DFT results

B7PO12 in #1 was studied in DFT (PBE), where its atomic volume equals 32.2 Å³/atom. Ba2V3O9 in P21 was studied in r2SCAN+rVV10, where its atomic volume equals 14.5 Å³/atom. When it is measured, the volume is 14.70 Å³/atom (diffraction). Within DFT (PBEsol), Ti2TcCoB2 in #11 is found to have an E_f of -0.67 eV/atom. Within DFT (PBE), zinc-blende LiI in #216 is found to have a net magnetic moment μ of 0.00 μB per atom. Within r2SCAN meta-GGA, D03 Fe3Be in #225 is found to have a mass per unit volume of 6.75 g/cc, a formation energy ΔEcp relative to the most competing phases of 100 meV per atom, an energy of cohesion of 4.44 eV/atom and a DOS at EF of 0.63 per eV per atom. Within r2SCANh, PbBeO2 in P3121 is found to have an atomic volume of 12.3 Å³/atom. Within r2SCAN meta-GGA, Ca2NbO4 in #65 is found to have a net magnetic moment μ of 0.00 μB per atom. Co3NiSi2 in #11 (double counting: fixed, kelvin: 600) was studied in PBEsol+DMFT at 600 K with a fixed double counting, paramagnetic, where its DMFT gap in the paramagnetic phase equals 0.0 eV, its correlation-induced mass enhancement calculated with DMFT equals 1.5, its γ_DMFT per f.u. equals 20.3 mJ/(mol K²), its max. long-lived local moment mz (DMFT, PM phase) equals 0.3 μB and its largest single-axis instantaneous local moment from dynamical mean-field theory equals 1.40 μB. Within PBE0, Be2ThF8 in #82 is found to have an E_f of -3.78 eV/atom. CsHgF in #129 was studied in HSE06 hybrid DFT, where its calculated E_gap equals 1.29 eV. Within r2SCAN meta-GGA, Ir2P3H9 in R32 is found to have an atomic volume of 11.3 Å³/atom. CdZnTe2 in #160 was studied in r2SCAN+D3, where its atomic volume equals 31.3 Å³/atom. PdAlSn in #216 was studied in r2SCAN meta-GGA, where its E_f equals -0.49 eV/atom. Within DFT (PBE), Cu4NiSi2S7 in #5 is found to have an E_f of -0.43 eV/atom. Within r2SCAN+rVV10, LiTl2Br3 in #63 is found to have a mass per unit volume of 6.10 g/cc, a formation energy ΔEcp relative to the most competing phases of 19 meV per atom and an energy of cohesion of 2.99 eV/atom. Within r2SCAN meta-GGA, DyCu2Si2 in I4/mmm is found to have an atomic volume of 15.5 Å³/atom. Within HSE06 hybrid DFT, KCaSb in #216 is found to have a calculated E_gap of 2.19 eV. Cs2ReCl6 in #225 was studied in DFT (PBE), where its atomic volume equals 33.3 Å³/atom. When it is measured, the volume is 29.96 Å³/atom (diffraction). Y2Fe14Co3 in R-3m was studied in r2SCAN meta-GGA, where its net magnetic moment μ equals 2.18 μB per atom. Within DFT (PBE), CrSeCl in #109 is found to have a largest atomic magnetic moment of 2.87 μB, a volume magnetization μ0M of 0.52 T and a lowest energy among non-FM spin configurations, referenced to FM of 36 meV per magnetic atom. Within HSE06 hybrid DFT, TaMoTcTe6 in #1 is found to have a calculated E_gap of 0.87 eV. Lu2Ni2Sn in #127 was studied in r2SCAN meta-GGA, where its shear modulus of elasticity equals 43 GPa and its Young modulus equals 113 GPa. Within r2SCAN meta-GGA, La2TiH2O4 in I4/mmm is found to have a mass per unit volume of 5.81 g/cc and an energy of cohesion of 5.87 eV/atom. Within DFT (PBE), Ni8Zn2Al3Si3 in R3 is found to have an atomic volume of 12.0 Å³/atom. Within r2SCAN+U+rVV10, K2CuFeCl6 in #83 (remark: the magnetic order is undecided) is found to have a net magnetic moment μ of 0.00 μB per atom. Within r2SCAN meta-GGA, RbK3Pt2C4 in #186 is found to have a mass per unit volume of 4.38 g/cc, a formation energy ΔEcp relative to the most competing phases of 32 meV per atom and an energy of cohesion of 4.66 eV/atom. Within r2SCANh, HfTi2O6 in #147 is found to have a net magnetic moment μ of 0.00 μB per atom. Fe2MnAl in I4/mmm was studied in r2SCAN meta-GGA, where its mass per unit volume equals 6.35 g/cc, its energy of cohesion equals 4.14 eV/atom and its DOS at EF equals 0.73 per eV per atom. Within DFT (PBEsol), Zr6FeAl2 in #189 is found to have a mass per unit volume of 6.22 g/cc and a DOS at EF of 1.21 per eV per atom. CsPO3 in #62 was studied in DFT (PBE), where its E_f equals -2.25 eV/atom. As measured, CsPO3 (P21/c) has a formation enthalpy of -1241 kJ/mol (298.15 K, National Bureau of Standards evaluation). ZrCoSn in P-62m (no spin) was studied in r2SCAN meta-GGA, where its mass per unit volume equals 8.55 g/cc, its energy of cohesion equals 4.97 eV/atom and its DOS at EF equals 0.272 per eV per atom. Within HSE06 hybrid DFT, K2ZrS3 in #11 is found to have a calculated Eg^dir of 2.36 eV.